Calculations on MgAg2SiSe4 (I-42m) (+1.5% uniaxial strain along [001]) with HSE06 yield a mean ε_trans of -0.575 %. Calculations on Sc3Al2N5 (Immm) with PBEsol yield a unit-cell edge length a of 3.033 Å, a lattice parameter b of 4.383 Å, a unit-cell edge length c of 15.14 Å, a calculated density of 4.270 g/cm^3 and a mean nearest-neighbour distance of 2.105 Å. Calculations on NiMoO3 (R-3) (+2% biaxial strain in the (0001) plane, other dimensions held) with r²SCAN (remark: without LO-TO splitting) yield a highest phonon wavenumber at q = 0 (without LO–TO splitting) of 623 cm-1. With PBEsol, we obtain for V2Fe3Al (P4/mmm) a net magnetic moment μ of 0.1 μB/atom. With HSE06+D3, we obtain for tellurium disulfide (R-3m) (-2% biaxial strain in the (0001) plane) a calculated band gap of 1.0 eV. Calculations on RbNa2TeH (P4/mmm) with HSE06 yield a calculated band gap of 2.6 eV. Calculations on B2Ga2Al3P7 (R3m) with PET-OMat-S (machine-learned potential) yield an E_f of -0.3 eV/atom. Calculations on TaNb3As4O4 (Cm) with r²SCAN yield a calculated density of 5.664 g/cm^3, a mean nearest-neighbour distance of 2.073 Å, a unit-cell edge length a of 18.33 Å, a lattice parameter b of 3.863 Å, a unit-cell edge length c of 7.232 Å and a β angle of the conventional unit cell of 109.5 deg. With PBEsol, we obtain for BaSrZnGe (Amm2) an isotropic Poisson ratio (VRH) of 0.261, a v_L (polycrystal) of 3.229 km s⁻¹, a polycrystalline transverse sound velocity of 1.835 km s⁻¹ and a θ_D from elastic constants of 193.4 K. Calculations on FeAu3 (I4/mmm) with HISS yield a density of electronic states g(E) within roughly 0.2 eV on either side of the Fermi level of 0.243 states/eV per atom, a spin polarization around the Fermi energy of -5.08 % and a max. atomic spin moment m_s of 3.696 μB. In experiments on FeAu3 (alloy, Fm-3m), the ordered moment is 3 μB (for Fe, SQUID magnetometry). Calculations on Zr3Au2Ga (P4/mmm) with r²SCAN yield an E_f of -0.6 eV/atom. With PBEsol, we obtain for Ga4Al3Sb7 (R3m) a polycrystalline transverse sound velocity of 2.466 km s⁻¹ and a θ_D from elastic constants of 266.1 K. Calculations on Ni5AuAg2 (Fmm2) with EAM (force field) yield a shear modulus (VRH average) of 29.09 GPa, a VRH-averaged elastic modulus E of 81.02 GPa, a max. Γ phonon freq. (computed cell) of 252.6 cm-1, a mixing energy relative to Au3Ag and Ni3Ag in the Pmm2 structure of -31.16 meV/atom, an isotropic Poisson ratio (VRH) of 0.392 and a v_L (polycrystal) of 3.906 km s⁻¹. Calculations on Ti5Al (Cmmm) with r²SCAN yield a density of electronic states g(E) within roughly 0.4 eV on either side of the Fermi level of 1.179 states/eV per atom. Calculations on TaRh (Pmma) (on the lattice of MoRh) with PET-OMAD-S (machine-learned potential) (remark: without LO-TO splitting) yield a highest phonon wavenumber at q = 0 (without LO–TO splitting) of 261 cm-1. With r2SCAN+rVV10, we obtain for Ta2RuNiSn2 (I-42d) an average volume per atom of 18 Å3/atom.